{"compound": "C28H26N4S4", "space_group": "P-1, triclinic", "system": "under an applied pressure of 3 GPa", "method": "HSE06+D3(BJ)", "remark": "doubtful: the cell isn't fully relaxed", "volume [Å³/atom]": 9, "measured": "C28H26N4S4 (P-1) at ambient pressure: volume 10.55 Å³/atom (133 K, diffraction)"}
{"compound": "Al3B2As5", "space_group": "I-4m2, tetragonal", "method": "SCAN", "volume [Å³/atom]": 19}
{"compound": "BaAl4O7", "space_group": "C2/c, monoclinic", "system": "[001] axis strained uniaxially by +2.4%", "method": "r2SCAN", "volume [Å³/atom]": 14}
{"compound": "Co5Al4Pb", "space_group": "P4/mmm", "method": "PBEsol", "volume [Å³/atom]": 12}